Crystal; Symmetry; Case; Method; Remark; Result; experiment
Sc₃In₂Se₄; P3̄m1; -; r2SCAN+rVV10; -; calculated electronic band gap 0.0 eV; -
lithium zinc arsenide; P6₃mc; gap: HSE06, wavelength: 1550, thickness: 500; r2SCAN with independent particles and HSE06's gap, at long wavelengths; -; "static refractive index in the independent-particle approximation 3.31; independent-particle birefringence Δn in the long-wavelength limit 0.120"; -
Ho₂Sb₃Te; P4mm; -; r2SCAN+rVV10; 4f moments left out; total magnetic moment per atom 0.0 μB per atom; -
RbNa₂Nb₃O₉; P3c1; -; r2SCAN meta-GGA; -; "dn_avg/dP 10.80 10⁻³ per GPa; largest longitudinal-mode acousto-optic figure of merit 33.13 10⁻¹⁵ s³/kg; Brillouin figure (n⁷p²/ρv)_max 1452.1 10⁻⁹ m² s/kg"; -
Eu2SnF6; P-3m1; -; r2SCAN+rVV10; -; "crystallographic density Dx 6.14 g/cc; energy above the convex hull of competing phases 186 meV atom⁻¹; E_coh per atom 5.04 eV/atom; electronic DOS g(EF) 0.38 per eV per atom"; -
BaSn₃; Pm3̄m; -; r2SCAN meta-GGA; -; cell volume per atom 31 A^3/atom; BaSn3 (P63/mmc): volume 30.93 Å³/atom (120 K, diffraction)
cubic SrZrO3; Pm-3m; -; r2SCAN meta-GGA; -; formation energy -3.5 eV/atom; SrZrO3 (Pnma): formation enthalpy -1767.3 kJ/mol, or -3.6634 eV/atom (298 K)
BePdS₂; P4₂/mmc; temperature: 300; r2SCAN meta-GGA; -; "lattice thermal conductivity along the most conductive direction at room temperature (BTE, r2SCAN) 66.32 W/(m·K); lattice thermal conductivity along the least conductive direction at room temperature (BTE, r2SCAN) 27.09 W/(m·K); r2SCAN Boltzmann-transport lattice thermal conductivity anisotropy (highest/lowest direction) at room temperature 2.45; average lattice thermal conductivity κL at room temperature without isotope scattering (Boltzmann transport equation, r2SCAN) 59.70 W/(m·K); r2SCAN BTE mode-averaged phonon linewidth normalized by frequency at room temperature 0.3 %; coherence fraction κC/(κP + κC) at room temperature from r2SCAN BTE calculations 0.0 %"; -
Ca2PtGe3; P6/mmm; -; r2SCAN, from the optical spectrum; -; ħω_p (Drude) 3.32 eV; -
ThP2S6; P42/m; -; r2SCAN+rVV10; -; "crystallographic density Dx 3.43 g/cc; energy above the convex hull of competing phases -29 meV atom⁻¹; E_coh per atom 4.53 eV/atom"; -
LiAgF₄; C2/c; -; HSE06 hybrid DFT; -; εs 5; -
TiNbB₂; Amm2; -; r2SCAN meta-GGA; -; r2SCAN resistivity of a square wire of width 8 nm at room temperature 13.4 micro-ohm cm; -
TlPb₂Nb₃O₁₀; P3m1; -; r2SCAN meta-GGA; -; "crystallographic density Dx 7.67 g/cc; energy above the convex hull of competing phases 17 meV atom⁻¹; E_coh per atom 5.81 eV/atom"; -
hafnium monosilicide; Cmcm; -; r2SCAN meta-GGA; -; r2SCAN resistivity of a square wire of width 8 nm at room temperature 32.7 micro-ohm cm; -
Ti₄Au₃Cd₅; P4/mmm; -; r2SCAN+rVV10; -; cell volume per atom 18 A^3/atom; -
Th₂RuN₃; Immm; -; r2SCAN meta-GGA; -; total magnetic moment per atom 0.0 μB per atom; -
ditellurium chloride; Cmcm; -; r2SCAN+D4; -; cell volume per atom 32 A^3/atom; -
AgPH₂Se₂; C2/m; -; rev-vdW-DF2; -; total magnetic moment per atom 0.0 μB per atom; -
Sc₂RhZn₃; R3̄m; -; r2SCAN meta-GGA; -; formation energy -0.6 eV/atom; -
LiBiCl₄; I4₁/a; -; r2SCAN+rVV10; without LO-TO splitting; highest Γ-point phonon frequency 353 cm⁻¹; -
K₅BP₂Cl₂; Cmmm; -; r2SCAN+rVV10; -; total magnetic moment per atom 0.0 μB per atom; -
Ca₆ZrO₈; Fm3̄m; -; HSE06 hybrid DFT; -; calculated smallest direct gap 5.76 eV; -
Nb₂Ni₃Ge; P6₃/mmc; -; r2SCAN meta-GGA; -; cell volume per atom 13 A^3/atom; -
Ti2ZnN; P63/mmc; -; phonons alone in PBEsol, at 300 K; -; 300 K mean free path of conduction electrons 5.2 nm; -
dicesium disulfide; P6₃/mmc; -; r2SCAN+rVV10; -; cell volume per atom 35 A^3/atom; Cs2S2 (Immm): volume 43.97 Å³/atom (diffraction)
LaPtSn; F4̄3m; -; r2SCAN+rVV10; -; formation energy -1.0 eV/atom; -
Pb₂BeTeO₆; Fm3̄m; -; r2SCAN meta-GGA; -; formation energy -1.4 eV/atom; -
LiInS2; Pna21; -; r2SCAN meta-GGA; -; "crystallographic density Dx 3.37 g/cc; energy above the convex hull of competing phases -63 meV atom⁻¹; E_coh per atom 3.61 eV/atom"; density 3.54 g/cm³ (orthorhombic)
ordered Ta₀.₅Nb₂.₅Te₂; P4mm; -; r2SCAN+rVV10; -; "crystallographic density Dx 8.50 g/cc; energy above the convex hull of competing phases 25 meV atom⁻¹; E_coh per atom 5.62 eV/atom; electronic DOS g(EF) 0.51 per eV per atom"; -
Os₂Rh; Cmcm; -; DFT (PBE); -; total magnetic moment per atom 0.0 μB per atom; -
Be₃PdS₄; P4₂/mmc; temperature: 300, bands: hse06, carriers: holes, doping: 19; r2SCAN's bands fitted to HSE06's (with spin-orbit coupling); -; Eg of the adopted band structure in HSE06 with spin-orbit interaction 2.77 eV; -
AcNbO4; I41/a; temperature: 600; DFT (PBEsol); -; "lattice thermal conductivity along the most conductive direction at 600 K from the Boltzmann transport equation with PBEsol 1.81 W/(m·K); smallest principal value of the PBEsol BTE lattice thermal conductivity tensor at 600 K 1.78 W/(m·K); max/min anisotropy ratio of κ_lat at 600 K from Boltzmann transport calculations using the PBEsol functional 1.02; average lattice thermal conductivity of the isotopically pure crystal at 600 K (BTE, PBEsol) 1.80 W/(m·K); mean relative phonon linewidth at 600 K (BTE, PBEsol) 6.0 %; Λ50 (PBEsol phonon BTE, 600 K) 5.3 nm"; -